Sr(OH)F·2H2O (Pmc21) was studied in r²SCAN+rVV10, where its magnetic moment equals 0.0 μB/atom.
LaCuGa2 (Cmcm, #63) was studied in r²SCAN+rVV10, where its magnetic moment equals 0.0 μB/atom.
Within DFT (r2SCAN), trigonal Cs3Bi2Cl9 (P-3m1) is found to have a magnetic moment of 0.0 μB/atom.
Within DFT (PBE), FeHfO3 (R-3, #148) is found to have a magnetic moment of 0.8 μB/atom.
Mg2NiSn (P63/mmc, #194) was studied in DFT (PBE), where its magnetic moment equals 0.0 μB/atom.
Within r²SCAN+rVV10, Na5AuAs2 (R-3m, #166) is found to have a magnetic moment of 0.0 μB/atom.
Within r²SCAN+U+rVV10, CoO (P4/nmm, #129) is found to have a magnetic moment of 0.0 μB/atom.
Th2ReOs3 (P63/mmc, #194) was studied in DFT (r2SCAN), where its magnetic moment equals 0.0 μB/atom.
Within hybrid DFT (HSE06), LiAl(SO4)2 (C2) is found to have a magnetic moment of 0.0 μB/atom.
Within DFT (r2SCAN), ErMo2Ga4 (I4/mmm, #139) (remark: 4f moments left out) is found to have a magnetic moment of 0.0 μB/atom.
CeMnNi4 (F-43m, #216) was studied in DFT (r2SCAN), where its magnetic moment equals 0.8 μB/atom. In the lab, it shows a net moment of 0.823 μB/atom (at 2 K, by magnetisation measurements).
TlAlSi2Te5 (P1, #1) was studied in r²SCAN+rVV10, where its magnetic moment equals 0.0 μB/atom.
KFeAs2 (Cm, #8) was studied in DFT (r2SCAN), where its magnetic moment equals 0.0 μB/atom.
Within hybrid DFT (HSE06), baddeleyite-type ScOF is found to have a magnetic moment of 0.0 μB/atom.
NbCd3 (Pm-3m, #221) was studied in DFT (r2SCAN), where its magnetic moment equals 0.0 μB/atom.
Within DFT (PBE), rutile GeO2 is found to have a magnetic moment of 0.0 μB/atom.
Fe11Co3Ir2 (P4/mmm, #123) was studied in DFT (r2SCAN), where its magnetic moment equals 2.4 μB/atom.
Within DFT (r2SCAN), LuOs2Be4 (P42/mnm, #136) is found to have a magnetic moment of 0.0 μB/atom.
Fe5Co3 (P4/mbm, #127) was studied in DFT (r2SCAN), where its magnetic moment equals 2.4 μB/atom.
Within DFT (r2SCAN), GdPtAl (Pnma, #62) is found to have a magnetic moment of 0.0 μB/atom.
GeNb2Te4 (P21/c, #14) was studied in r²SCAN+rVV10, where its magnetic moment equals 0.0 μB/atom.
KTaF6 (R-3m) was studied in r²SCAN0, where its magnetic moment equals 0.0 μB/atom.
CsFeS2 (Immm, #71) was studied in DFT (PBE), where its magnetic moment equals 0.0 μB/atom.
Eu(OH)2 (Pnma) was studied in DFT (PBE), where its magnetic moment equals 1.4 μB/atom.